First-principles data

tetragonal digallium pentatelluride (Ga2Te5) [P4/mcc], (1 0 0) face / r2SCAN+rVV10 / surface energy γ 0.22 J/m^2
orthorhombic Cs4CaMg2Br4Cl6 [Cmce] / HSE06 hybrid DFT / calculated E_gap 5.49 eV
orthorhombic TaWB2 [Pmc21] / r2SCAN meta-GGA / bulk elastic modulus 329 GPa [measured: Ta0.5W0.5B (alloy, Cmcm): bulk modulus = 337 GPa (radial X-ray diffraction in a diamond-anvil cell)]
triclinic LiPtAsO5 [P-1], temperature: 300, mass of: Pt, mass: 72.6 / Boltzmann equation in PET-MAD, on a structure that the potential relaxed and DFT didn't, with Pt's mass set to 72.6 / proportion of lattice thermal conductivity due to intermode tunnelling at 300 K (Boltzmann transport, ML interatomic potential, modified mass for one element) 1.36 % / four-phonon scattering fraction for heat-carrying phonons at 300 K (BTE, MLIP, one element's mass changed) 3.5 % / κ-weighted median phonon MFP at 300 K with mass substitution on one element (Boltzmann transport, ML force field) 81.5 nm / lattice thermal conductivity along the a axis at 300 K from the Boltzmann transport equation using a machine learning interatomic potential, with the mass of one element altered 38.13 W m-1 K-1 / MLIP-based phonon thermal conductivity in the b direction at 300 K from Boltzmann transport theory with one element's mass artificially altered 33.55 W m-1 K-1 / MLIP-based κ_ph parallel to c at 300 K from the Peierls–Boltzmann equation, with one element assigned a different atomic mass 19.01 W m-1 K-1
orthorhombic AuSi2P3 [Imm2] / HSEsol / net magnetization 0.00 μB per atom
orthorhombic Zr3Se4 [Cmmm] / r2SCAN meta-GGA / shear modulus G 42 GPa / elastic modulus (E) 108 GPa
CsTa3Te3 [P21/m] / rev-vdW-DF2 / net magnetization 0.00 μB per atom
monoclinic silicon telluride (Si2Te3) [C2/m], temperature: 900, bands: hse06, carriers: electrons, doping: 19 / AMSET without the carriers' screening of phonons (r2SCAN's bands fitted to HSE06's, with spin-orbit coupling) / electron mobility at 900 K (AMSET) 7 cm²/Vs / AMSET-calculated n-type mobility at 900 K along the axis with the second-highest mobility 9 cm²/Vs / polar optical phonon (POP) fraction of intrinsic electron scattering at 900 K 78 % / electron POP scattering rate at 900 K (undoped crystal) 179.3 per ps / μ_e (n = 10¹⁹ cm⁻³, 900 K, AMSET) 6 cm²/Vs / AMSET n-type conductivity at 900 K for n = 10¹⁹ cm⁻³ 9 S/cm
monoclinic CAsOF7 [P21/c] / rev-vdW-DF2 / ΔH_f -1.90 eV/atom
cubic Sr2ZnSbO6 [Fm-3m] / r2SCAN meta-GGA / maximum atomic magnetic moment μ_max 0.15 μB / magnetization 0.09 T / spin polarization ratio at the Fermi energy (absolute value) 84 % / energetic preference for ferromagnetism over the lowest-lying alternative ordering 29 meV per magnetic atom
monoclinic BONH2 [P21] / HSE06+D3 / calculated smallest direct gap 6.70 eV / ρ_calc 1.72 g/cm³
TiNb3Te3I5 [Cm] / r2SCAN+rVV10 / maximum atomic magnetic moment μ_max 1.13 μB / magnetization 0.00 T
orthorhombic bismuth vanadate (BiVO4) [Pnc2] / r2SCAN meta-GGA / r2SCAN electronic dielectric constant 6.17
tetragonal BaTiO3 [P4mm] / r2SCAN+rVV10 / ΔH_f -3.49 eV/atom [measured: formation enthalpy = -1659.8 kJ/mol (298 K)]
tetragonal vanadium pentoxide (V2O5) [P4/n] / G₀W₀@r2SCAN (remark: or more) / G₀W₀ conduction-band effective mass in the heavy-mass direction 50 m_e
orthorhombic Co3BeSi4 [Immm] / r2SCAN meta-GGA / shear modulus G 88 GPa / elastic modulus (E) 230 GPa
monoclinic Cs2LiAsO3 [P21/m] / HSE06 hybrid DFT / calculated E_gap 3.96 eV
CdIn2GeN4 [Pc] / DD-r2SCANH with spin-orbit coupling / calculated E_gap 1.23 eV
hexagonal Ni5Sb4Se [P63/mmc] / r2SCAN meta-GGA / bulk elastic modulus 124 GPa
monoclinic Be3Si2O7 [P21], (1 0 3) face / r2SCAN meta-GGA / IP 7.69 eV
B5As4P [I-4m2], temperature: 300 / Boltzmann equation in r2SCAN / average frequency-normalised phonon linewidth at 300 K (Boltzmann transport, r2SCAN) 0.07 % / wave-like tunneling fraction of the lattice thermal conductivity at 300 K from the Boltzmann transport equation with r2SCAN 0.03 %
orthorhombic TiNb2C3 [Immm] / linear response in r2SCAN / electron-phonon coupling constant 0.65
cubic potassium orthovanadate (K3VO4) [P213] / r2SCAN+rVV10 / net magnetization 0.00 μB per atom
triclinic NaAsP2S6 [P1] / r2SCAN meta-GGA / shear modulus G 6 GPa / elastic modulus (E) 15 GPa